DFT results

Task: estimate the r2SCAN+rVV10 result for GeSb6Te4 (space group R-3m) (no spin).
Answer: average volume per atom 31 Å³/atom

Task: estimate the r2SCAN result for Sr2GaAl (space group R3m).
Answer: average volume per atom 35 Å³/atom

Q: What does r2SCAN give for Co2Be3Si (space group P4mm)?
A: The average volume per atom is 9 Å³/atom.

Q: What does r2SCAN+rVV10 give for cesium hexafluorogermanate (space group Fm-3m)?
A: The average volume per atom is 19 Å³/atom.
In the lab, Cs2GeF6 (Fm-3m) shows a volume of 20.18 Å³/atom (diffraction).

Q: What does r2SCAN+D4 give for GaTiTeSeSCl (space group P-3m1)?
A: The average volume per atom is 25 Å³/atom.

Task: estimate the r2SCAN result for GaV3O9 (space group P6_3/m).
Answer: average volume per atom 18 Å³/atom

Task: estimate the r2SCAN result for PbZr2O6 (space group P2_1/c).
Answer: average volume per atom 12 Å³/atom

Task: estimate the r2SCAN result for Zr2As2O9 (space group Cmcm).
Answer: average volume per atom 14 Å³/atom

Q: What does r2SCANh give for Ag11Hg6InGe6S24 (space group P1)?
A: The average volume per atom is 23 Å³/atom.

Task: estimate the r2SCAN result for ZrW2N4 (space group Pbcn).
Answer: average volume per atom 11 Å³/atom

Q: What does r2SCAN+rVV10 give for Ca8MgCd3As4Te6 (space group P3m1)?
A: The average volume per atom is 28 Å³/atom.

Q: What does r2SCAN+rVV10 give for Cs2Ca2BiSb (space group P2_1/m)?
A: The average volume per atom is 40 Å³/atom.

Q: What does r2SCAN give for Ta2CAs2 (space group P-3m1)?
A: The average volume per atom is 17 Å³/atom.

Task: estimate the r2SCAN+U result for Ba2ThN2 (space group R-3m).
Answer: average volume per atom 26 Å³/atom

Q: What does r2SCAN give for K2Th2O5 (space group C2/m)?
A: The average volume per atom is 21 Å³/atom.

Q: What does r2SCAN give for Si7N8 (space group Imm2)?
A: The average volume per atom is 12 Å³/atom.

Q: What does r2SCAN+rVV10 give for cesium tetrachloromercurate (space group Pnma)?
A: The average volume per atom is 34 Å³/atom.
When it is measured, the volume is 35.76 Å³/atom (295 K, diffraction).

Q: What does r2SCAN give for Cu3Cr2IrO6 (space group C2/m)?
A: The average volume per atom is 11 Å³/atom.

Q: What does rev-vdW-DF2 give for YIrSn2 (space group Cmcm)?
A: The average volume per atom is 22 Å³/atom.

Task: estimate the r2SCAN result for NaScHfSe4 (space group P21/m).
Answer: average volume per atom 26 Å³/atom

Q: What does r2SCAN give for Ca5YGe3 (space group Cccm)?
A: The average volume per atom is 30 Å³/atom.

Q: What does r2SCAN give for CsAgUTeS2 (space group Cmcm)?
A: The average volume per atom is 33 Å³/atom.

Q: What does r2SCAN give for Hf12Al4C9 (space group P-31m)?
A: The average volume per atom is 14 Å³/atom.

Task: estimate the r2SCAN+rVV10 result for Cs2SnSe2S (space group C2/m).
Answer: average volume per atom 38 Å³/atom

Q: What does r2SCAN give for Nb3Hg2B4 (space group P-3m1)?
A: The average volume per atom is 13 Å³/atom.

Task: estimate the r2SCAN result for Cu6Au3BeZn5 (space group Imm2).
Answer: average volume per atom 13 Å³/atom

Q: What does r2SCAN0 give for Mg2SiO4 (space group Fd-3m)?
A: The average volume per atom is 9 Å³/atom.
Experiment gives it a volume of 9.36 Å³/atom (diffraction).

Task: estimate the r2SCAN result for LiAg3Mg4Zn4Al4O16 (space group P1).
Answer: average volume per atom 12 Å³/atom

Q: What does r2SCAN give for Rh3PdIn4 (space group I4/mmm)?
A: The average volume per atom is 17 Å³/atom.

Task: estimate the r2SCAN result for Zr3O3N2 (space group Cmc21).
Answer: average volume per atom 14 Å³/atom

Q: What does LDA give for BaAl2As2 (space group P2_1/c)?
A: The average volume per atom is 24 Å³/atom.

Task: estimate the HSE06+D3 result for 10H-silicon carbide (space group P3m1).
Answer: average volume per atom 10 Å³/atom
As measured, it has a volume of 10.34 Å³/atom (diffraction).